DFT results

Ge3Si (C2/m) (+1.6% biaxial strain in the (100) plane) was studied in GFN1-xTB (tight binding), where its volume equals 24.2 Å3/atom.
Within LDA, Mo1 Se2 Te2 W1 (P-6m2) (ε_biax = +2.4% in the (0001) plane) (remark: doubtful: the gap is so narrow that the bands may be inverted) is found to have a harmonic average of the effective mass of holes over crystal directions of 0.830 m_e.
Br1 Cl1 Li6 O2 (P4/mmm) (ε_[001] = +3.6%, uniaxial) was studied in PBE, where its computed energy band gap equals 4.40 eV.
Within HSE06, CsRbTeI6 (F-43m) (+4.5% uniaxial strain along [001]) is found to have a computed energy band gap of 1.74 eV.
Measurements on MnHg (Pm-3m) find a volume of 18.21 Å³/atom (diffraction). Within r2SCAN, B2 MnHg (remark: not the ground state) is found to have a volume of 18.5 Å3/atom.
titanium orthosilicate (Cmmm) (ε_[100] = +0.8%, uniaxial) was studied in PBE, where its cell length a equals 6.346 Å, its b equals 6.364 Å, its c equals 2.796 Å, its D_calc equals 4.115 g/cm3, its average nearest-neighbor distance equals 1.844 Å and its shortest Si nearest-neighbour distance equals 1.816 Å.
Br1 Ni2 P1 (P-6m2) was studied in rev-vdW-DF2, where its average DOS within approximately ±0.4 eV of the Fermi level equals 0.899 states/eV per atom, its spin polarization near the Fermi level equals -36.06 % and its maximum site-projected spin moment equals 0.825 μ_B.
ScInN2 (C2/m) was studied in HSEsol (remark: doubtful: it includes the strain energy of another functional's geometry), where its ΔE relative to the Cm configuration equals -5.155 meV atom⁻¹.
Within PET-OMAD-S (machine-learned potential), CdHg3STe3 (Pmm2) (+0.75% uniaxial strain along [100]) is found to have a lowest zone-center optical phonon frequency (negative if imaginary) of 17.60 cm^-1.
As measured, unstrained NiSi (Pnma) has a volume of 12.09 Å³/atom (diffraction). MnP-type nickel monosilicide (ε_[010] = +1%, uniaxial) was studied in PBEsol, where its volume equals 11.8 Å3/atom.
Within revTPSS, Ga3AlP4 (R3m) (+2.4% biaxial strain in the (0001) plane, other dimensions held) is found to have a m_e* of 0.19 m_e.
Mn1 O4 V1 (Cmmm) was studied in PBE, where its average DOS within approximately ±0.2 eV of the Fermi level equals 0.472 states/eV per atom, its spin polarization near the Fermi level equals -30.63 % and its maximum site-projected spin moment equals 2.238 μ_B.
Within PBEsol, Zn8S5Se3 (P3m1) is found to have a cell length a of 3.863 Å, a c of 25.29 Å, a D_calc of 4.676 g/cm3 and an average nearest-neighbor distance of 2.342 Å.
Mo1 Nb1 Si6 Ta1 (P2) was studied in PET-OMat-S (machine-learned potential) (remark: without LO-TO splitting), where its ω_max(Γ) equals 412 cm^-1.
Al8 Fe4 Hf1 (I4/mmm) was studied in PBE, where its maximum site-projected spin moment equals 1.320 μ_B.
Hf1 O8 V1 Zr2 (Amm2) was studied in PBEsol, where its cell length a equals 3.501 Å, its b equals 7.056 Å, its c equals 10.27 Å, its D_calc equals 7.067 g/cm3 and its average nearest-neighbor distance equals 2.002 Å.